Calculated properties

[hybrid DFT (HSE06)] monoclinic SrSnS2 (Cm, No. 8), Ba substituting for Sr, 12.5% Ba substitution: calculated maximum gap around the Fermi energy = 0.981 eV, calculated energy gap between occupied and unoccupied states = 0.981 eV
[DFT (PBEsol)] GeAsSe, P substituting for As in a sheet, 1-in-12 replacement: calculated maximum gap around the Fermi energy = 0.444 eV, calculated energy gap between occupied and unoccupied states = 0.444 eV
[DD-r²SCANH] triclinic NaMoO2 (P-1, No. 2): calculated maximum gap around the Fermi energy = 1.847 eV, calculated energy gap between occupied and unoccupied states = 1.847 eV
[DFT (r2SCAN)] trigonal GaAl4BN6 (P3, No. 143), C substituting for N (site 1 of 4), 1-in-18 replacement: calculated maximum gap around the Fermi energy = 3.466 eV, calculated energy gap between occupied and unoccupied states = 0.000 eV
[r²SCAN+D3(BJ)] triclinic ZrS2I2 (P-1, No. 2), neutral I interstitial, simulation box of 30 atoms: calculated maximum gap around the Fermi energy = 0.537 eV, calculated energy gap between occupied and unoccupied states = 0.000 eV
[r²SCAN+D3(BJ)-ATM] orthorhombic Zr2IBr5 (Amm2, No. 38): calculated maximum gap around the Fermi energy = 1.292 eV, calculated energy gap between occupied and unoccupied states = 0.341 eV
[HSE06+D3(BJ)] orthorhombic copper germanate, Sb substituting for Ge, 25% Sb substitution (remark: not the ground state; doubtful: the moment doesn't fit the electron count, so bands are partly filled on this k-mesh): calculated maximum gap around the Fermi energy = 1.677 eV, calculated energy gap between occupied and unoccupied states = 0.000 eV, net magnetic moment of the simulation cell (spin only) = 3.249 Bohr magnetons, maximum site-projected spin moment = 0.705 Bohr magnetons [lab value: undoped CuGeO3 (orthorhombic chain germanate, Pmma): band gap = 3.5 eV (optical absorption)]
[HSE06+D3(BJ)] beta-gallium(II) sulfide, Hf substituting for Ga, 1-in-16 replacement: calculated maximum gap around the Fermi energy = 1.576 eV, calculated energy gap between occupied and unoccupied states = 0.000 eV, net magnetic moment of the simulation cell (spin only) = 1 Bohr magnetons, maximum site-projected spin moment = 0.381 Bohr magnetons [lab value: undoped GaS (layered hexagonal, P63/mmc): band gap = 2.52 eV (photoconductivity spectroscopy)]